First-principles data

crystal	space group	case	functional	remark	result	experiment
MnP-type PdSi	-	-	GGA-PBEsol	-	cell volume per atom 14.6 Å^3/atom	volume = 14.51 Å³/atom (diffraction)
(0001)-oriented 4H hexagonal Ag surface	-	16.9 Å film	GGA-PBE	-	DOS within ~0.2 eV of E_F 0.293 states/eV per atom	-
In6Te3Se2S	P3m1	Pb substituting for In (site 2 of 6), 1 in 24	r2SCAN+rVV10	doubtful: the moment doesn't fit the electron count, so bands are partly filled on this k-mesh	calculated ε(lowest unoccupied) − ε(highest occupied) 0.000 eV	-
monoclinic Bi3Pd6SbSe4	Cm	-	PET-OMAD-S (machine-learned potential)	-	formation enthalpy -0.38 eV/atom	-
In6S5Te	-	freestanding sheet	PET-OMat-S (machine-learned potential)	doubtful: the cell and its end members may not have kept one structure	mixing energy relative to isostructural InTe and InS sheets 7.669 meV atom⁻¹	-
orthorhombic B2Os2Th	Fddd	zirconium substitutional on thorium, 1 in 6	r²SCAN	-	substitution energy 1.21 eV	-
monoclinic GeN2OSi	P2_1	-	HSE03	-	calculated min. direct gap 5.075 eV	-
(1 0 0)-oriented tetragonal Al3AuLa surface	I4mm	6.5 Å film	GGA-PBE	-	work function Φ 3.91 eV	-
(1 0 0)-oriented tetragonal As3GaIn2 surface	I-4m2	6.3 Å film	HSE03	-	calculated band gap 0.64 eV	-
Hf2O6Sn	-	freestanding sheet	GGA-PBEsol	-	m_e* 0.54 m₀	-
SrTiO3	P4/mbm	F substituting for O (site 2 of 2), 1 in 18	vdW-DF-C09	doubtful	net magnetic moment of the simulation cell (spin only) 0.013 μ_B; largest atomic spin magnetic moment 0.003 μ_B	-
GeTi2O6	C2	(001) surface, 5.9 Å film	GGA-PBE	-	CBM depth below vacuum 3.59 eV	-
tetragonal NiS	P4_2/mmc	neutral vacancy on the sulfur sublattice, 32-atom cell, S-rich	LAK	doubtful: it includes the strain energy of another functional's geometry	ΔE_f 2.46 eV	-
rhombohedral Br3Cl3Cs2Ti	R3m	-	GGA-PBEsol	-	C13 6.16 GPa; C33 20.83 GPa; C44 5.39 GPa	-
Mo2N	R-3m	(11-20) surface, 5.8 Å film	GGA-PBEsol	-	average nearest-neighbor distance ⟨d_NN⟩ 2.001 Å; separation of the film's two opposite outermost atomic planes 4.457 Å; shortest interatomic distance 1.941 Å	-
rhombohedral GeMgO3	R32	-	GGA-PBE	-	cell volume per atom 10.0 Å^3/atom	GeMgO3 (C2/c): volume = 10.88 Å³/atom (293 K, diffraction)
monoclinic GeSi3	Pm	neutral vacancy on the germanium sublattice (site 3 of 3), 24-atom cell, Ge-rich	WC	doubtful: it includes the strain energy of another functional's geometry	ΔE_f 3.05 eV	-
rhombohedral B4MoW	R3m	neutral vacancy on the boron sublattice (site 3 of 4), 24-atom cell, from the pure elements	PW91	doubtful: it includes the strain energy of another functional's geometry	ΔE_f -0.09 eV	-
SiGe	Cm	-	HSE	-	calculated largest E_g near the Fermi energy 1.074 eV; calculated ε(lowest unoccupied) − ε(highest occupied) 1.074 eV	Si0.5Ge0.5 (alloy, amorphous): optical gap = 1.45 eV (film, hydrogenated a-Si,Ge:H, about 50 at.% Ge, glow discharge, Tauc plot)
(11-20)-oriented layered CoLiO2 surface	-	7.1 Å film	GGA-PBE	-	surface energy per unit area 2.11 J/m²	-
seifertite (SiO2)	Pbcn	-	r²SCAN	doubtful: it includes the strain energy of another functional's geometry	formation enthalpy -2.86 eV/atom	SiO2 (phase not stated): formation enthalpy = -910.7 kJ/mol (298 K)
GaN	-	neutral native nitrogen interstitial, 36-atom cell	GGA-PBEsol	-	net magnetic moment of the simulation cell (spin only) 1 μ_B; largest atomic spin magnetic moment 0.264 μ_B	-
tetragonal AlGaSb2	P-4m2	-	LAK	-	mixing enthalpy with respect to F-43m GaSb and F-43m AlSb 2.484 meV atom⁻¹	-
A15 AuTi3	-	silver substitutional on gold, 1 in 8	GGA-PBEsol	-	DOS within ~0.4 eV of E_F 1.105 states/eV per atom	-